Simulation summary

Task: estimate the DFT (PBE) result for alpha-Si3N4 [P31c].
Answer: volume per atom 10.7 Å³/atom
In experiments on it, the volume is 10.49 Å³/atom (diffraction).

Q: What does DFT-LDA give for NaTiSSe [Pmm2] (+1% biaxial strain in the (001) plane)?
A: The volume per atom is 24.9 Å³/atom.

Task: estimate the r2SCAN meta-GGA result for CSiO4 [P-3m1].
Answer: volume per atom 13.7 Å³/atom

Task: estimate the PET-OMAD-S (machine-learned potential) result for HfZrTiN3 [P3m1] (-1.5% biaxial strain in the (0001) plane).
Answer: volume per atom 10.7 Å³/atom

Task: estimate the PET-OMAD-S (machine-learned potential) result for PdAu$_3$Sn [P3m1] (-1.5% biaxial strain in the (0001) plane).
Answer: volume per atom 18.9 Å³/atom

Task: estimate the DFT (PBE) result for MgSn$_3$Zn$_2$O$_6$ [P3m1].
Answer: volume per atom 16.8 Å³/atom

Task: estimate the DFT (PBEsol) result for YIn$_3$O$_6$ [R3].
Answer: volume per atom 13.2 Å³/atom

Q: What does EAM (force field) give for FePtNi$_6$ [Cmcm]?
A: The volume per atom is 11.1 Å³/atom.

Task: estimate the DFT (PBE) result for Cr$_3$FeO$_6$ [R3] (-2% biaxial strain in the (0001) plane).
Answer: volume per atom 9.7 Å³/atom

Task: estimate the DFT (PBE) result for Pb3Si3Sb8 [Pm].
Answer: volume per atom 33.5 Å³/atom

Q: What does DFT (PBEsol) give for SrPbRu$_2$O$_6$ [I$\bar{4}$2m] (-1% biaxial strain in the (110) plane)?
A: The volume per atom is 11.9 Å³/atom.

Q: What does DFT-LDA give for ZrSiO$_4$ [Cmmm]?
A: The volume per atom is 10.0 Å³/atom.
Experiment gives ZrSiO4 (I41/amd) a volume of 10.95 Å³/atom (diffraction).

Q: What does SevenNet-0 (machine-learned potential) give for HgZnSSe [P3m1] (-1.5% biaxial strain in the (0001) plane)?
A: The volume per atom is 24.8 Å³/atom.

Task: estimate the PET-OMat-S (machine-learned potential) result for In$_2$Ga$_2$As$_3$P [P3m1].
Answer: volume per atom 25.9 Å³/atom

Task: estimate the MACE-MPA-0 (machine-learned potential) result for PbCdS2 [P3m1].
Answer: volume per atom 30.8 Å³/atom

Q: What does GFN1-xTB (tight binding) give for ordered In$_{0.5}$Ga$_{0.5}$P [P3m1] (P3m1 order with 12% unlike pairs)?
A: The volume per atom is 24.2 Å³/atom.

Q: What does r2SCAN meta-GGA give for ordered AlP$_{0.5}$As$_{0.5}$ [P$\bar{4}$m2]?
A: The volume per atom is 21.7 Å³/atom.

Task: estimate the SevenNet-0 (machine-learned potential) result for In$_6$GaP$_7$ [R3m].
Answer: volume per atom 25.6 Å³/atom

Q: What does RPBE give for ScInO$_3$ [R3c] (-0.5% biaxial strain in the (10-10) plane)?
A: The volume per atom is 12.9 Å³/atom.

Q: What does CHGNet 0.3.0 (machine-learned potential) give for gamma-TiFeH$_2$ [Cmmm] (-0.8% biaxial strain in the (001) plane)?
A: The volume per atom is 7.4 Å³/atom.
When unstrained TiFeH2 (P2/m) is measured, the volume is 7.78 Å³/atom (diffraction).

Q: What does DFT (PBEsol) give for Ga5AlP6 [Cm] (+3% biaxial strain in the (001) plane)?
A: The volume per atom is 20.9 Å³/atom.

Q: What does DFT (PBE) give for Nb$_3$Ga$_2$ [P4/mbm]?
A: The volume per atom is 16.9 Å³/atom.
As measured, Nb3Ga2 (P4/mbm) has a volume of 16.77 Å³/atom (diffraction).

Task: estimate the r2SCAN+D3(BJ) result for Mo$_3$SnS$_8$ [P$\bar{6}$m2].
Answer: volume per atom 18.9 Å³/atom

Task: estimate the revPBE result for ordered Ta$_{0.4}$Nb$_{0.6}$C [Immm] (+0.75% uniaxial strain along [100]).
Answer: volume per atom 11.4 Å³/atom